Computed values

1. Y₂O₂Te (I4/mmm), (100) surface plane, slab thickness = 3.9 Å: r2SCAN electron affinity 3.07 eV
2. Ga₃Al₃As₂PSb₃ (P31m), (101̄0) surface plane, slab thickness = 18.8 Å: PBEsol+D3 electron affinity 4.10 eV
3. In₂Ga₄SeS₅ (Cm), 2D form, thickness 1 layer: r2SCAN+D3(BJ) (remark: doubtful) electron affinity 3.94 eV
4. GeSi₂ (C2/m), (100) surface plane, 11.8-Å-thick slab passivated with hydrogen: optB86b-vdW electron affinity 3.72 eV
5. B3 AlP, (110) surface plane, slab thickness = 13.6 Å: WC electron affinity 4.55 eV
6. beta-PbO, 2D form, thickness 1 layer: PBE+rVV10L electron affinity 2.13 eV
7. TlAlPAs (P3m1), (112̄0) surface plane, slab thickness = 4.1 Å: PBEsol electron affinity 3.90 eV
8. La2ScAlO6 (R-3), (11-20) surface, 8.3 Å film: PBEsol electron affinity 2.32 eV
9. CdZnSe2 (R3m), (11-20) surface, 8.4 Å film: HSE06@PBE electron affinity 4.00 eV
10. wurtzite GaAs (P6₃mc), (101̄0) surface plane, slab thickness = 6.9 Å: r2SCAN electron affinity 3.76 eV; vs experimental value: GaAs (cubic, F-43m): electron affinity = 4.07 eV
11. InP, (110) surface plane, slab thickness = 4.2 Å: HSE06@PBE electron affinity 3.35 eV; vs experimental value: electron affinity = 4.4 eV ((110) face, derived from the photoelectric threshold)
12. 2H-SnS2 (P-3m1), sheet, 4 layers: LDA electron affinity 5.43 eV; vs experimental value: SnS2 (P-3m1): electron affinity = 4.16 eV (single crystal, 300 K, slight surface contamination, possible band bending, XPS and IPES)